Calculated properties

Be2Zn5S4Se3 (R3m); PET-OMAD-S (machine-learned potential); mean atomic volume: 19.1 A^3/atom
BaAg4La (F-43m); HSE; mean atomic volume: 25.3 A^3/atom
Nb4InC2S (P-6m2); GGA-PBEsol; mean atomic volume: 14.4 A^3/atom
zinc-blende BeS (F-43m); r²SCAN; mean atomic volume: 14.4 A^3/atom
CuGaAl2 (Cmcm); SevenNet-l3i5 (machine-learned potential); mean atomic volume: 16.1 A^3/atom
PbSbO2Br (I4mm); PET-OMAD-S (machine-learned potential); mean atomic volume: 19.1 A^3/atom
ZrRhCo4 (F-43m); HSE; mean atomic volume: 13.5 A^3/atom
InGa3PSb3 (P3m1), -1% uniaxial strain along [0001]; PET-OMat-S (machine-learned potential); mean atomic volume: 29.1 A^3/atom
Pb2ZnSnSe4 (P2/m); HSE; mean atomic volume: 26.1 A^3/atom
AgCuPbSiTe4 (I-4); GGA-PBEsol; mean atomic volume: 30.6 A^3/atom
MgCd3TeS3 (Cm); HSEsol; mean atomic volume: 26.1 A^3/atom
Mg3Y6AlIn2 (Immm); r²SCAN; mean atomic volume: 26.0 A^3/atom
ScPd4CuGa2 (P4/mmm); r²SCAN; mean atomic volume: 14.8 A^3/atom
Ca2Pd2Li (Immm); HSE; mean atomic volume: 21.9 A^3/atom
CuIr3 (Cmmm); r²SCAN; mean atomic volume: 13.7 A^3/atom
YLuGa2Te6 (Cm); r2SCAN+D3(BJ); mean atomic volume: 33.5 A^3/atom
Nb6AlIn2C3 (Cm); GGA-PBEsol; mean atomic volume: 15.1 A^3/atom
HgF (I4/mmm); DFT-LDA (remark: doubtful: it relaxed to a cell whose proportions differ from the given one's by over 8%); mean atomic volume: 16.1 A^3/atom [lab value: volume = 18.25 Å³/atom (diffraction)]
PtCo2Pd (P4mm); r²SCAN (remark: doubtful: it relaxed to a cell whose proportions differ from the given one's by over 8%); mean atomic volume: 13.2 A^3/atom
PdAuSn4 (P4/mmm); SCAN; mean atomic volume: 23.3 A^3/atom
Cs4CuAg3Po4 (I-42m); r²SCAN; mean atomic volume: 37.6 A^3/atom
ZrMn2B4 (Imm2); GGA-PBEsol (remark: doubtful: it relaxed to a cell whose proportions differ from the given one's by over 8%); mean atomic volume: 9.2 A^3/atom
CdO (I4/m); GGA-PBEsol; mean atomic volume: 19.1 A^3/atom [lab value: CdO (Fm-3m): volume = 12.94 Å³/atom (diffraction)]
Ta2WVC4 (Pmm2); optPBE-vdW; mean atomic volume: 10.9 A^3/atom
NaSbOCl4 (C2/m); r2SCAN+D3(BJ); mean atomic volume: 22.4 A^3/atom
InBiO4 (Cmmm), +1.5% biaxial strain in the (001) plane; r²SCAN; mean atomic volume: 13.6 A^3/atom
HfTi4Se10 (P-3m1); r2SCAN+rVV10; mean atomic volume: 22.7 A^3/atom
CaAg2GeS4 (I222); HSE; mean atomic volume: 22.4 A^3/atom
PtAgIn6 (P-6m2); HSE12s+SOC; mean atomic volume: 23.5 A^3/atom
Cd2STe (P-4m2); DFT-LDA; mean atomic volume: 28.3 A^3/atom
V2TaC2 (C2/c); r²SCAN; mean atomic volume: 11.1 A^3/atom
Sn2S3Te (P-3m1); r2SCAN+rVV10+SOC; mean atomic volume: 25.7 A^3/atom